[DFT (LDA)] NiPS3, isolated sheet, ε_biax = +4.5% in plane (remark: doubtful): lowest q = 0 optical phonon frequency ν_opt (minus sign if imaginary) = 107.6 1/cm
[PET-OMat-S (machine-learned potential)] Cu2WS4, isolated sheet, in-plane uniaxial ε = +2%, ⊥ shortest lattice translation (remark: without LO-TO splitting): highest phonon wavenumber at q = 0 (without LO–TO splitting) = 442 1/cm
[DFT-PBE] tetragonal CaCo4Ga8 (space group I4/mmm): net magnetic moment μ = 0.00 μB per atom
[PBE+D3] trigonal Se (space group P3221): mean atomic volume = 25.9 Å³ per atom; vs observed: volume = 27.26 Å³/atom (diffraction)
[DFT-PBE] trigonal TiSi5C6 (space group P31m): ρ = 3.297 g/cm3, average nearest-neighbor distance = 1.901 Å, length of lattice vector a = 5.464 Å, length of lattice vector c = 5.072 Å, mean Ti-site bond distance (CN = 4) = 2.052 Å
[hybrid DFT (HSE06)] H4MgO2BrCl (space group Cm), on the lattice of H4MnO2BrCl: calculated smallest direct gap = 5.620 eV
[PW91] trigonal PdPtSbBi (space group P3m1): density of states N(E) averaged over approximately E_F ± 0.2 eV = 0.554 states/eV per atom, mean Fermi velocity ⟨v_F⟩ = 7.021 10⁵ m/s
[DFT-PBE] monoclinic Ir2PtNiSi4 (space group Pm), -2.4% (100) biaxial strain: length of lattice vector a = 5.480 Å, lattice parameter b = 3.435 Å, length of lattice vector c = 5.904 Å, ρ = 11.21 g/cm3, average nearest-neighbor distance = 2.374 Å, minimum first-shell distance around Ir = 2.363 Å
[DFT-PBE] Zr3O (space group R-3c): mean atomic volume = 18.1 Å³ per atom; vs observed: volume = 17.83 Å³/atom (diffraction)
[DFT-PBE] hexagonal TiSTe (space group P63mc) (remark: doubtful): density of states N(E) averaged over approximately E_F ± 0.2 eV = 0.457 states/eV per atom
[DFT (r2SCAN)] tetragonal WNi (space group P4/mmm), biaxially strained by +1.6% in the (001) plane, cell otherwise fixed: lowest q = 0 optical phonon frequency ν_opt (minus sign if imaginary) = 161.1 1/cm
[RPBE] BAlN2 (space group P3m1): calculated bandgap = 4.31 eV
[EAM (force field)] rhombohedral CoAl3 (space group R-3m) (remark: doubtful: it relaxed to a cell whose proportions differ from the given one's by over 8%): mean atomic volume = 15.2 Å³ per atom
[HSE06@PBE] monoclinic Mg3CdZn2O6 (space group Cm), +2.4% (001) biaxial strain: calculated smallest direct gap = 3.156 eV
[DFT-PBEsol] BaSrNb2O6 (space group Fm-3m): ΔE_f = -2.95 eV atom⁻¹
[GFN1-xTB (tight binding)] Bi3SbTe6 (space group R3m), -1.6% biaxial strain in the (0001) plane: E_strain = 2.866 meV/atom, mean in-plane normal stress in the tension-positive convention = -0.952 GPa
[B3LYP] monoclinic MgTiO3 (space group C2/m): calculated bandgap = 5.40 eV; vs observed: MgTiO3 (R-3): band gap = 3.7 eV (298 K)
[DFT (r2SCAN)] hexagonal In2GaAlS6 (space group P-6m2), at a pressure of 1 GPa: ΔV/V_0 = -1.137 %
[SevenNet-0 (machine-learned potential)] rhombohedral Sc2InGaSe6 (space group R3), biaxially strained by +2% in the (0001) plane, cell otherwise fixed: E_strain = 8.147 meV/atom, mean in-plane normal stress in the tension-positive convention = 2.560 GPa
[PET-OMat-S (machine-learned potential)] tetragonal Ba2TiSnO6 (space group P4/mmm), biaxially strained by -2.4% in the (100) plane, cell otherwise fixed: E_strain = 19.20 meV/atom, mean in-plane normal stress in the tension-positive convention = -9.840 GPa
[DFT (LDA)] monoclinic BiSbSeTe2 (space group C2/m), C2/m ordered phase, 67% dissimilar pairs: energy relative to the C2/m ordering with 56% unlike pairs = 0.756 meV/atom
[rigid-ion Morse (force field)] Ba3ZrTi2O9 (space group P4mm) (remark: doubtful): mean atomic volume = 13.5 Å³ per atom
[hybrid DFT (HSE06)] cubic Sr2HfGeO6 (space group Fm-3m): calculated bandgap = 5.91 eV
[DFT (LDA)] tetragonal WMoO6 (space group P4cc), biaxially strained by -2.25% in the (001) plane, cell otherwise fixed (remark: doubtful): harmonic mean of the directional hole effective masses = 0.965 m_e
[r2SCAN+SOC] trigonal SnSi7C8 (space group P3m1), +1.2% (0001) biaxial strain: electron effective mass = 0.39 m_e
[MACE-MPA-0 (machine-learned potential)] monoclinic MnFe2 (space group C2/m), +2.4% uniaxial deformation along [001]: mean atomic volume = 10.8 Å³ per atom
[MACE-MPA-0 (machine-learned potential)] tetragonal Zr2Ge2SeO (space group P4mm): lowest q = 0 optical phonon frequency ν_opt (minus sign if imaginary) = -218.1 1/cm
[rSCAN] tetragonal Sr2SnNbO6 (space group P4/mmm): density of states N(E) averaged over approximately E_F ± 0.2 eV = 0.350 states/eV per atom
[rev-vdW-DF2] tetragonal perovskite BaTiO3: calculated bandgap = 1.72 eV; vs observed: band gap = 3.2 eV (tetragonal, approximate)
[PBE+D3(BJ)] orthorhombic Sb2SSeI2 (space group Pmn21), +5.4% shear deformation between [100] and [001]: average nearest-neighbor distance = 2.754 Å, minimum first-shell distance around I = 3.102 Å, longest I–X distance (X = first-shell neighbor) = 3.184 Å
[HSE06@PBE] orthorhombic BeZnO2 (space group Pmn21), biaxially strained by -3% in the (001) plane, cell otherwise fixed: calculated smallest direct gap = 4.271 eV
[r2SCAN+D3(BJ)] hexagonal K3Au3Bi2 (space group P-6m2): ΔE_f = -0.07 eV atom⁻¹